{"compound": "Cs2GeSi (100)", "space_group": "No. 15", "method": "band alignment in G0W0 (on r2SCAN's bands)", "G0W0 ionization potential [eV]": 2.94, "G0W0 electron affinity of the most stable surface [eV]": 0.39}
{"compound": "SbSeS5", "space_group": "P1", "method": "r2SCAN+rVV10", "shear modulus G [GPa]": 5, "E [GPa]": 12}
{"compound": "La5Al3Ti3O18 (010)", "space_group": "No. 12", "method": "DFT (r2SCAN)", "specific surface energy [J/m2]": 1.46}
{"compound": "dhcp lanthanum metal", "space_group": "No. 194", "method": "DFT (r2SCAN)", "formation energy [eV/atom]": 0.00}
{"compound": "LiAuSi", "space_group": "F-43m", "method": "DFT (r2SCAN)", "calculated density [g cm⁻³]": 7.65, "atomisation energy per atom [eV/atom]": 3.47, "D(EF) [per eV per atom]": 0.39}
{"compound": "Th2CuAl2Si3 (01-13)", "space_group": "No. 156", "method": "DFT (r2SCAN)", "specific surface energy [J/m2]": 1.17}
{"compound": "Fe4Co3Pt", "space_group": "No. 229", "method": "DFT (r2SCAN)", "total magnetic moment per atom [μB/atom]": 2.31}
{"compound": "LiSrAlN2 (100)", "space_group": "No. 14", "method": "DFT (r2SCAN)", "specific surface energy [J/m2]": 1.12}
{"compound": "Mg5Sn3Si2P10", "space_group": "No. 82", "method": "hybrid DFT (HSE06)", "calculated band-gap energy [eV]": 2.30}
{"compound": "GdCd7Zn8AsTe7Se8", "space_group": "No. 160", "method": "r2SCANh", "calculated band-gap energy [eV]": 1.56}
{"compound": "Li4Mg24Zn8Hf3O40", "space_group": "P1", "method": "hybrid DFT (HSE06)", "bandgap calculated with spin–orbit coupling (SOC) [eV]": 5.23}
{"compound": "MoCd7As15Se", "space_group": "P1", "system": "(10-1) surface", "method": "r2SCAN+rVV10", "specific surface energy [J/m2]": 0.44}
{"compound": "YGeCl", "space_group": "No. 129", "method": "r2SCAN+rVV10", "B0 [GPa]": 67}
{"compound": "LiIrPd3CdZn2", "space_group": "No. 67", "method": "DFT (r2SCAN)", "formation energy [eV/atom]": -0.39}
{"compound": "YRh2As", "space_group": "No. 62", "method": "r2SCAN+rVV10", "calculated band-gap energy [eV]": 0.00}
{"compound": "Th3N4 (trithorium tetranitride)", "space_group": "No. 166", "method": "r2SCAN+rVV10", "formation energy [eV/atom]": -1.90, "experimental value": "formation enthalpy = -1315 kJ/mol (298.15 K, National Bureau of Standards evaluation of thermochemical measurements)"}
{"compound": "Li3SbSe4", "space_group": "Pmn21", "method": "hybrid DFT (HSE06)", "calculated band-gap energy [eV]": 2.42}
{"compound": "Cu5SiAsS7", "space_group": "P21", "method": "DFT (r2SCAN)", "formation energy [eV/atom]": -0.40}
{"compound": "Zr24Ti8InPb18C16As (0001)", "space_group": "No. 156", "system": "slab: large", "method": "the study of adsorption in BEEF-vdW (on RPBE's structures)", "BEEF-vdW ensemble spread in ΔE_ads(OH) [eV]": 0.17}
{"compound": "Ti4AgGa7Al4 (111)", "space_group": "No. 71", "method": "RPBE", "RPBE adsorption energy of H [eV]": -0.22}
{"compound": "Th2ScSi2", "space_group": "P4/mbm", "method": "DFT (r2SCAN)", "calculated density [g cm⁻³]": 7.86, "E_hull (compound itself excluded from the hull) [meV/atom]": 11, "atomisation energy per atom [eV/atom]": 5.77, "D(EF) [per eV per atom]": 0.91}
{"compound": "PdReN2 (10-10)", "space_group": "No. 194", "method": "DFT (r2SCAN)", "specific surface energy [J/m2]": 2.55}
{"compound": "ScMo26", "space_group": "No. 229", "method": "DFT (r2SCAN)", "volume per atom [Å^3/atom]": 15.8}
{"compound": "silica sodalite (SiO2)", "space_group": "Im-3m", "method": "hybrid DFT (HSE06)", "calculated band-gap energy [eV]": 7.17, "experimental value": "SiO2 (amorphous, fused silica): band gap = 9.0 eV (298 K)"}